Computed values

PBEsol predicts that Ti2TaMo3 (Cmmm) (+1% uniaxial strain along [100]) has an atomic volume of 15.7 Å^3/atom.
HSE06 predicts that Ba2LaNbO6 (C2/m, #12) (uniaxial [100] strain of +1%) has an atomic volume of 16.1 Å^3/atom. As measured, unstrained Ba2LaNbO6 (C2/m) has a volume of 16.10 Å³/atom (diffraction).
PBEsol predicts that SnSi2 (C2/m, #12) (in the GeSi2 lattice) has a N(E) within ~0.2 eV of EF of 0.044 states/eV per atom.
HSE06 predicts that HfNb3 (P4/mmm, #123) has an atomic volume of 18.8 Å^3/atom.
PBEsol predicts that BaMoAsO6 (P312, #149) (remark: doubtful) has a ΔEf of -2.06 eV per atom.
PET-OMat-S (machine-learned potential) gives CsRbH2Cl4 (I422, #97) an atomic volume of 30.0 Å^3/atom.
r2SCAN+SOC gives PtAu3 (C2/m, #12) ((001) plane strained biaxially by +1.2%) a computed band-gap energy of 0.00 eV.
PBEsol predicts that cubic Na3Sb (Fm-3m, #225) (uniaxial [001] strain of +0.5%) has a lowest Γ-point phonon frequency excluding acoustic modes (imaginary reported as negative) of 85.50 1/cm.
HSE06 predicts that MgPt5 (Cmmm, #65) (uniaxial [100] strain of +1.5%) has a computed band-gap energy of 0.00 eV.
HSE06 gives VRhSn (F-43m, #216) a computed minimum vertical band gap of 1.696 eV.
HISS gives rock-salt ZrN (Fm-3m) a computed band-gap energy of 0.00 eV. As measured, it has a band gap of 0 eV (a metal, no gap).
PBEsol predicts that Sc3Ga4Si2 (P-62m) has a single-crystal elastic constant C33 of 148.8 GPa, a single-crystal elastic constant C44 of 59.74 GPa, a Poisson's ratio (Hill) of 0.260, an aggregate compressional wave velocity VP of 5.684 km s⁻¹, an isotropic aggregate VS of 3.238 km s⁻¹ and a Debye temperature ΘD from the average sound velocity of 417.4 K.
PBEsol predicts that RbK3Po2 (P-4m2) has a ΔEf of -0.86 eV per atom.
MS2 gives V3Ir5 (Amm2, #38) a N(E) within ~0.2 eV of EF of 0.754 states/eV per atom.
MACE-MPA-0 (machine-learned potential) predicts that GaInSSe (R3m, #160) (remark: doubtful: it relaxed to a cell whose proportions differ from the given one's by over 8%) has an isotropic shear modulus μ (Hill approximation) of 11.84 GPa, a modulus of elasticity (Hill average) of 31.19 GPa, a single-crystal elastic constant C11 of 70.68 GPa, a single-crystal elastic constant C12 of 36.87 GPa, a single-crystal elastic constant C13 of 16.26 GPa and a single-crystal elastic constant C33 of 24.29 GPa.
r2SCAN+rVV10 predicts that ReSSe (C2/m, #12) has a ΔEf of -0.20 eV per atom.
PBEsol gives YSc3O8 (Cm, #8) (under biaxial strain of +1.6% in the (010) plane, other dimensions fixed) (remark: without LO-TO splitting) a maximum zone-center phonon frequency (no LO-TO splitting) of 907 1/cm.
PBEsol gives CsVCl6 (F-43m) a computed minimum vertical band gap of 0.910 eV.
r²SCAN predicts that Pb5S3Te2 (I-4m2, #119) has a theoretical density of 6.390 g/cm^3, a mean NN distance of 2.938 Å, a unit-cell edge length a of 5.353 Å, a unit cell dimension c of 25.17 Å and a mean bond length between the Pb site and its 4 nearest neighbours of 2.972 Å.
OFR2 gives ZrNi2Cu (P4/mmm, #123) an atomic volume of 13.4 Å^3/atom.
vdW-DF3-opt2 gives NaMg2InSe2S2 (Fmm2, #42) an isotropic shear modulus μ (Hill approximation) of 12.18 GPa, a modulus of elasticity (Hill average) of 33.33 GPa, a maximum zone-centre phonon frequency ω_max of the modelled cell of 326.5 1/cm, a Poisson's ratio (Hill) of 0.368, an aggregate compressional wave velocity VP of 4.258 km s⁻¹ and an isotropic aggregate VS of 1.946 km s⁻¹.
TASK gives Cu2SiS2Se (Imm2) (remark: doubtful) a harmonic mean of the directional hole effective masses of 1.162 m0.
r²SCAN gives ScInAl2O6 (P-3m1, #164) a ΔEf of -3.06 eV per atom.
MACE-MPA-0 (machine-learned potential) gives WTi2VC4 (R3m) a ΔEf of -0.55 eV per atom.